Calculated properties

At the DFT-HSE06 level, In3Al2As2Sb3 (Cm, no. 8) ((001) plane strained biaxially by +1%) shows a calculated band gap of 0.77 eV.
At the DFT-HSE06 level, HgZn4S3Se2 (Imm2, no. 44) ((100) plane strained biaxially by -1.2%) shows a calculated band gap of 2.09 eV.
At the DFT-r2SCAN level, Ba5Ga5Ge (P-6m2, no. 187) shows a calculated band gap of 0.00 eV.
According to DFT-HSE06, CsMg2Zn2As3 (Pmmm, no. 47) has a calculated band gap of 1.46 eV.
At the HISS level, PtPd2Zn6 (C2/m) (-2.25% biaxial strain in the (001) plane) shows a calculated band gap of 0.00 eV.
At the DFT-HSE06 level, BaSrCaFeO6 (I-4m2, no. 119) shows a calculated band gap of 0.00 eV.
At the DFT-HSE06 level, Pd3Ni3Ag2AuSn6 (R3, no. 146) (+2% biaxial (10-10) strain at constant perpendicular cell length) shows a calculated band gap of 0.00 eV.
According to vdW-DF2, tetragonal molybdenum monoboride (+3% strain along the [001] axis, no transverse cell relaxation) has a calculated band gap of 0.00 eV. Measurements on unstrained MoB (α, I41/amd) find a band gap of 0 eV (metallic, no gap).
According to DFT-HSE06, K4CdZnSn2 (C2/m, no. 12) (C2/m configuration, 100% heteroatomic pairs) has a calculated band gap of 0.46 eV.
At the DFT-PBEsol level, Mo3VSe4Te4 (Pm, no. 6) shows a calculated band gap of 0.00 eV.
At the HSEsol level, C4Cl6Ge2O4Ru (P2_1/c, no. 14) (at p = 2 GPa) shows a calculated band gap of 4.29 eV.
At the HISS level, Nb2Se3 (P21/m) shows a calculated band gap of 0.00 eV. Experimentally, Nb2Se3 (P21/m) has a band gap of 0 eV (a metal, no gap).
At the DFT-HSE06 level, Sn2SeSO10 (C2, no. 5) (at p = 4.5 GPa) shows a calculated band gap of 4.55 eV.
At the HISS level, W2Pt4Ni3 (C2/m) (+1.2% uniaxial strain along [100]) shows a calculated band gap of 0.00 eV.
At the HISS level, beta-cobalt metal shows a calculated band gap of 0.00 eV. Experimentally, it has a band gap of 0 eV (A1, metallic, no gap).
At the r2SCAN+D3(BJ) level, pentaerythritol (C5H12O4) (at p = 6 GPa) shows a calculated band gap of 5.96 eV.
According to DFT-HSE06, barium hexafluorostannate (BaSnF6) (Fm-3m, no. 225) has a calculated band gap of 8.13 eV.
At the HSE03 level, MgCdPd4Ga2 (P4/mmm, no. 123) shows a calculated band gap of 0.00 eV.
According to DFT-r2SCAN, carbon diselenide (CSe2) (Cmce, no. 64) (at p = 3 GPa) has a calculated band gap of 1.42 eV.
According to DFT-r2SCAN, CBrN (I4mm, no. 107) (at p = 4 GPa) has a calculated band gap of 4.41 eV.
According to HISS+SOC, Rb2TiWN4 (I-4, no. 82) has a calculated band gap of 3.23 eV.
According to HSEsol, Ca2SnO4 (Pbam) (+1.5% biaxial strain in the (010) plane) has a calculated band gap of 4.21 eV. When unstrained Ca2SnO4 (Pbam) is measured, the band gap is 5.05 eV.
According to DFT-HSE06, Pb2CdH6 (I4/mmm, no. 139) has a calculated band gap of 0.00 eV.
At the DFT-HSE06 level, IrPtAg2Al4 (P4mm) (+3% uniaxial strain along [100], other dimensions held) shows a calculated band gap of 0.00 eV.
At the MS1 level, A15 V3Pt (Pm-3n, no. 223) (-1% [111] uniaxial strain) shows a calculated band gap of 0.00 eV. Experiment gives unstrained V3Pt (A15, Pm-3n) a band gap of 0 eV (a metal, no gap).
At the DFT-PBEsol level, Fe9Al2Ga (C2/c, no. 15) shows a calculated band gap of 0.00 eV.
According to PBEsol+SOC, MgFe2B2 (I4/mmm, no. 139) (remark: not the ground state) has a calculated band gap of 0.00 eV.
According to DFT-HSE06, FeCo3 (P4/mmm) (remark: not the ground state) has a calculated band gap of 0.00 eV.
According to DFT-HSE06, Sc3GaO (Pmmm, no. 47) has a calculated band gap of 0.00 eV.
According to MS2, Fe6PtPd (Fm-3m, no. 225) has a calculated band gap of 0.00 eV.
At the DFT-HSE06 level, Zr2AuGa3 (R-3m, no. 166) shows a calculated band gap of 0.00 eV.
At the DFT (LDA) level, Mo3Se2S2Te2 (Cm, no. 8) (at p = 1.5 GPa) shows a calculated band gap of 0.56 eV.